| Crystal | Symmetry | Case | Theory | Remark | Result | measured |
|---|---|---|---|---|---|---|
| SnAu2Cu3 | C2/m, no. 12 | -1% biaxial strain in the (010) plane | DFT (r2SCAN) | - | density of states within about 0.2 eV of the Fermi level 0.291 states/eV per atom | - |
| rutile-type iridium oxide | - | +1% uniaxial strain along [100] | revTPSS | - | density of states within about 0.2 eV of the Fermi level 0.501 states/eV per atom; energy relative to the unstrained cell 0.260 meV/atom; uniaxial stress, positive in tension 0.845 GPa | - |
| Cu4RhSc | F-43m, no. 216 | on the lattice of TiRhCu4 | hybrid DFT (HSE06) | - | density of states within about 0.2 eV of the Fermi level 0.498 states/eV per atom | - |
| ε1-Cu3Ge | Pmmn | +1.5% biaxial strain in the (001) plane, other dimensions held | hybrid DFT (HSE06) | - | density of states within about 0.2 eV of the Fermi level 0.203 states/eV per atom; energy relative to the unstrained cell 4.832 meV/atom; mean in-plane stress, positive in tension 3.857 GPa | - |
| Cu4SSeTe2 | P3m1, no. 156 | +2% biaxial strain in the (10-10) plane | r²SCAN+rVV10+SOC | - | density of states within about 0.2 eV of the Fermi level 0.725 states/eV per atom | - |
| SnY2N2 | I4/mmm, no. 139 | - | DFT (r2SCAN) | - | density of states within about 0.2 eV of the Fermi level 0.143 states/eV per atom; Drude plasma energy (mean over directions) 4.228 eV; Drude plasma energy (in the basal plane) 5.073 eV; resistivity times mean free path, ρλ (in the basal plane) 17.99 10⁻¹⁶ Ω m²; resistivity times mean free path, ρλ (along c) 222.7 10⁻¹⁶ Ω m² | - |
| Ir2RhPt | I-4m2 | - | WC | - | density of states within about 0.2 eV of the Fermi level 1.077 states/eV per atom; mean Fermi velocity 4.651 10⁵ m/s | - |
| Ti4AsSiN2 | P-6m2, no. 187 | - | r²SCAN+SOC | - | density of states within about 0.2 eV of the Fermi level 0.447 states/eV per atom | - |
| GaFeIrSc | F-43m, no. 216 | - | DFT-PBEsol | - | density of states within about 0.2 eV of the Fermi level 1.086 states/eV per atom; mean Fermi velocity 1.871 10⁵ m/s; spin polarisation near the Fermi level -82.07 %; shear modulus (Hill average) 76.81 GPa; Young's modulus (Hill average) 202.2 GPa; elastic constant C11 258.0 GPa | - |
| MgCd2Sn | P4/mmm | - | MS1 | - | density of states within about 0.2 eV of the Fermi level 0.387 states/eV per atom | - |
| AuMg5 | P4/mmm, no. 123 | - | DFT (LDA) | - | density of states within about 0.2 eV of the Fermi level 0.360 states/eV per atom | - |
| Al4CuCo | R-3m, no. 166 | - | MS0 | - | density of states within about 0.2 eV of the Fermi level 0.464 states/eV per atom | - |
| ScZrLa2Ge2 | Immm, no. 71 | at 2 GPa | BEEF-vdW | - | density of states within about 0.2 eV of the Fermi level 1.383 states/eV per atom | - |
| Al3Mo | P63/mmc, no. 194 | on the lattice of TiAl3 | hybrid DFT (HSE06) | - | density of states within about 0.2 eV of the Fermi level 0.640 states/eV per atom | - |
| RhTi5 | P4/mmm, no. 123 | - | HISS+SOC | - | density of states within about 0.2 eV of the Fermi level 0.720 states/eV per atom | - |
| AgMg3Ca2 | R-3m, no. 166 | - | DFT-PBEsol | doubtful | density of states within about 0.2 eV of the Fermi level 0.678 states/eV per atom | - |
| 2H-tantalum disulfide | - | +3% uniaxial strain along [11-20] | r²SCAN+D3(BJ)-ATM | - | density of states within about 0.2 eV of the Fermi level 0.772 states/eV per atom; energy relative to the unstrained cell 9.390 meV/atom; uniaxial stress, positive in tension 5.035 GPa | - |
| Mn2BaSb2 | I4/mmm, no. 139 | +2% uniaxial strain along [100] | hybrid DFT (HSE06) | not the ground state | density of states within about 0.2 eV of the Fermi level 0.135 states/eV per atom; spin polarisation near the Fermi level -26.38 %; largest spin moment on one atom 4.643 μB | unstrained Mn2BaSb2 (tetragonal ThCr2Si2-type, I4/mmm): ordered moment 3.83 μB (single crystal, for Mn, 6 K, single-crystal neutron diffraction) |
| Mo3CuAl2 | Amm2 | - | DFT-PBEsol | - | density of states within about 0.2 eV of the Fermi level 0.769 states/eV per atom; shear modulus (Hill average) 70.62 GPa; Young's modulus (Hill average) 188.5 GPa; Drude plasma energy (mean over directions) 3.538 eV; resistivity times mean free path, ρλ (mean over directions) 12.81 10⁻¹⁶ Ω m²; Poisson's ratio (Hill average) 0.335 | - |
| LaAg4Si2 | I4/mmm | - | r²SCAN+D3(BJ)-ATM+SOC | - | density of states within about 0.2 eV of the Fermi level 0.313 states/eV per atom | - |
| Ga2TiMg | P4/mmm, no. 123 | - | MS2 | - | density of states within about 0.2 eV of the Fermi level 0.361 states/eV per atom; mean Fermi velocity 5.539 10⁵ m/s | - |
| InPt2TiSr | I-4m2, no. 119 | on the lattice of SrTiPt2Al | DFT (r2SCAN) | - | density of states within about 0.2 eV of the Fermi level 0.918 states/eV per atom | - |
| MoTa2Ti | Fm-3m, no. 225 | - | BEEF-vdW | - | density of states within about 0.2 eV of the Fermi level 1.538 states/eV per atom; mean Fermi velocity 4.308 10⁵ m/s; shear modulus (Hill average) 58.92 GPa; Young's modulus (Hill average) 159.9 GPa; elastic constant C11 258.8 GPa; elastic constant C12 150.7 GPa | - |
| A15 V3Ge | - | -0.5% uniaxial strain along [001] | rVV10 | - | density of states within about 0.2 eV of the Fermi level 1.577 states/eV per atom; energy relative to the unstrained cell 0.163 meV/atom; uniaxial stress, positive in tension -0.794 GPa | - |
| TaCu2Al | Fm-3m | - | hybrid DFT (HSE06) | doubtful | density of states within about 0.2 eV of the Fermi level 0.345 states/eV per atom | - |
| Al5Pt4Ir | P4/m, no. 83 | - | TM | doubtful | density of states within about 0.2 eV of the Fermi level 0.313 states/eV per atom | - |
| PtSnTe3S | P3m1 | -0.5% uniaxial strain along [11-20] | rVV10 | - | density of states within about 0.2 eV of the Fermi level 0.518 states/eV per atom; energy relative to the unstrained cell 0.094 meV/atom; uniaxial stress, positive in tension -0.264 GPa | - |
| InAu2Pt | I-4m2, no. 119 | - | WC | - | density of states within about 0.2 eV of the Fermi level 0.330 states/eV per atom; mean Fermi velocity 8.876 10⁵ m/s | - |
| InZnTi2 | P4/mmm, no. 123 | - | DFT (LDA) | - | density of states within about 0.2 eV of the Fermi level 0.966 states/eV per atom; mean Fermi velocity 3.260 10⁵ m/s | - |
| Al5Ag3 | Fmm2, no. 42 | - | HISS | doubtful | density of states within about 0.2 eV of the Fermi level 0.265 states/eV per atom | - |
| MgCo | Pm-3m, no. 221 | - | r²SCAN+SOC | - | density of states within about 0.2 eV of the Fermi level 1.860 states/eV per atom; largest spin moment on one atom 1.393 μB; largest orbital moment on one atom, in size 0.152 μB | - |
| Cu3Ni2Zn | P6/mmm, no. 191 | on the lattice of MgNi2Cu3 | DFT-PBEsol | - | density of states within about 0.2 eV of the Fermi level 0.521 states/eV per atom; largest spin moment on one atom 0.000 μB | - |